Computed values

| compound | symmetry | system | observed | method | remark | result |
|---|---|---|---|---|---|---|
| LiLa₃Se₄ | Cmmm | - | - | r²SCAN+rVV10 | - | bulk modulus 60 GPa |
| USi₃ | Pm-3m | (221) slab | - | r2SCAN | - | E_surf 1.43 J m⁻² |
| LiCdAlTe₃ | Cm | - | - | HSE06 | - | ΔHf -0.75 eV atom⁻¹ |
| Gd₅Ru₂O₁₂ | C2/m | - | - | HSE06 | - | ω_max(Γ) in HSE06 without LO-TO splitting 737 1/cm; HSE06 differential Raman cross section per unit volume of the most intense peak above 50 cm⁻¹ 25555.1 10⁻⁹ per cm and steradian; sum of HSE06 scattering efficiencies of all Raman peaks above 50 cm⁻¹ excluding longitudinal optical phonons 37252.6 10⁻⁹ per cm and steradian; integrated intensity of the strongest Raman mode normalized to the total spectral area, calculated with HSE06 69 %; position of the strongest Raman peak (HSE06) 341 1/cm |
| laitakarite (Bi₄Se₃) | R-3m | - | - | rev-vdW-DF2 | - | ΔHf -0.27 eV atom⁻¹ |
| double perovskite Sr₂AlNbO₆ | - | - | - | r2SCAN | - | theoretical density 5.50 g/cm³; formation energy with respect to competing phases -47 meV/atom; E_coh 6.36 eV atom⁻¹ |
| Hf₂Zn₃ | Cmcm | - | - | r2SCAN | - | middle principal plasma frequency normalised by the highest 0.77; total solar absorptance of a smooth, flat surface 46 %; visible light transmittance of a film 10 nm thick 36 %; plasmonic figure of merit −ε′/ε″ at 633 nm 0.08; reflectance (633 nm) 48 %; reflectance difference between polarizations at 633 nm 12 points |
| Ca₂Cu₁₂Zn₅ | R-3m | - | - | r2SCAN | - | volume 14.1 Å3/atom |
| Rb₂FeF₄ | I4/mmm | - | - | HSE06 with independent particles, at long wavelengths | - | long-wavelength birefringence in the independent-particle approximation with HSE06 bands 0.000; static refractive index (HSE06, independent-particle approximation) 1.46 |
| Ho₃NTe₃ | P2₁/c | - | - | HSE06 | - | ΔHf -1.71 eV atom⁻¹ |
| GdCuSb₂ | P4/nmm | - | - | r2SCAN | - | calculated bandgap 0.00 eV |
| In2Si2O7 | C2/m | - | highest zone-centre phonon 1175 cm⁻¹ (infrared spectroscopy) | HSE06 | without LO-TO splitting | maximum zone-center phonon frequency (no LO-TO splitting) 1156 1/cm |
| As₂TeS₂ | C2/m | (201) slab | - | r²SCAN+rVV10 | - | E_surf 0.20 J m⁻² |
| SrSiF₆ | R-3m | - | - | an optimally tuned hybrid (PBE-based) | - | tuned SR EXX fraction 46.1 %; second central moment of the Wannier function used in the tuning procedure 0.55 Å² |
| GeTe | Pnma | - | GeTe (R3m): shear modulus 23.4 GPa (ultrasonic pulse-echo time of flight), Young's modulus 50.9 GPa (resonant ultrasound spectroscopy at room temperature) | r²SCAN+rVV10 | - | shear modulus 14 GPa; modulus of elasticity 36 GPa |
| CuGa₅Se₈ | P-42m | - | - | r2SCAN | - | ΔHf -0.67 eV atom⁻¹ |
| garnet-type La₃Lu₂Ga₃O₁₂ | - | - | - | r2SCAN | - | magnetic moment 0.00 μB/atom |
| SrV₄O₉ | P4/n | - | - | r2SCAN | - | maximum atomic magnetic moment μ_max 0.68 μB; magnetization 0.00 T; min(E_non-FM) − EFM -5 meV per magnetic atom |
| Bi3O5 | C2/m | (310) surface | - | r2SCAN | - | E_surf 0.40 J m⁻² |
| ordered InSb₀.₂₅P₀.₇₅ | Amm2 | - | - | r²SCAN+rVV10 | - | mean free path above which phonons carry half of the heat at 300 K (Boltzmann transport, r²SCAN) 178.2 nm; 4ph scattering rate Γ_4ph normalised by the total rate for heat-carrying modes at 300 K (BTE with r2SCAN force constants) 20.6 % |
| ScPdGe | P-62m | - | - | r2SCAN | - | magnetic moment 0.00 μB/atom |
| Ba₃Ru₂TaO₉ | P6₃/mmc | - | - | r²SCAN, from the Fermi surface | - | average Drude plasma frequency 0.76 eV |
| NaSrCu | P-3m1 | - | - | r²SCAN, at 300 K with vibrations | - | vibrationally corrected r²SCAN volume at 300 K 36.31 Å3/atom |
| Mg2SnSiAs4 | I-4 | - | - | r2SCAN | - | ΔHf -0.42 eV atom⁻¹ |